Simulation summary

According to rVV10, SnZr2S2Se4 [C2] (in the SnPt2S2Se4 lattice) has a lowest q = 0 optical phonon frequency ν_opt (minus sign if imaginary) of 39.28 cm-1.

At the PBEsol+DMFT level, Rb2VF4 [I4/mmm] (-1% biaxial strain parallel to (001)) shows a maximum long-time d-shell magnetic moment in the paramagnetic phase of 2.981 μB and a largest instantaneous d-shell magnetic moment of 3.011 μB.

At the DFT-LDA level, SnZnTe2 [P3m1] shows a bulk modulus K of 27 GPa.

In the lab, WSe2 (P63/mmc) shows a smallest direct gap of 1.69 eV (as the energy of the A exciton, extrapolated to 0 K, by reflectance contrast spectroscopy, on a flake 20 nm thick). At the HISS level, 2H-WSe2 shows a computed minimum vertical band gap of 2.124 eV.

According to DFT (r2SCAN), ZrNbAs [I4/mmm] (-1.6% biaxial strain parallel to (001)) has a strain along the (001) plane normal of 1.221 %.

According to hybrid DFT (HSE06), ZrPtO4 [I4_1md] has a computed minimum vertical band gap of 2.768 eV.

At the DFT (PBEsol) level, ilmenite-type NiTiO3 (+4.5% uniaxial deformation along [1-100]) (remark: not the ground state) shows a lowest q = 0 optical phonon frequency ν_opt (minus sign if imaginary) of 186.3 cm-1.

At the DFT (r2SCAN) level, Y2AsSe [Pmmn] shows an E_f of -2.00 eV per atom.

At the AK13 level, Zn5S2SeTe2 [R3m] (+1.5% uniaxial deformation along [1-100]) shows a computed VBM–CBM gap of 1.55 eV.

According to hybrid DFT (HSE06), V3Ru [Pm-3n] has a volume of 13.1 Å³/atom.

At the SevenNet-0 (machine-learned potential) level, MgCdZn3Te5 [R3m] (remark: without LO-TO splitting) shows a highest Γ-point phonon frequency of 264 cm-1.

According to MACE-MPA-0 (machine-learned potential), Y2CoPtB [P4/mmm] (-1.5% biaxial strain parallel to (110)) has a volume of 18.2 Å³/atom.

At the hybrid DFT (HSE06) level, IrPTe [P2_13] shows a computed VBM–CBM gap of 1.61 eV.

At the DFT (PBEsol) level, BaSI [Immm] shows a lowest q = 0 optical phonon frequency ν_opt (minus sign if imaginary) of 40.56 cm-1, an average high-frequency dielectric constant of 4.095 and a long-wavelength index of refraction (isotropic average) of 2.023.

According to HSEsol, HfV2WN4 [Pmm2] (in the HfNb2WN4 lattice) has a computed VBM–CBM gap of 0.00 eV.

According to DFT (r2SCAN), TaNb5Si4 [P4/m] has an E_f of -0.70 eV per atom.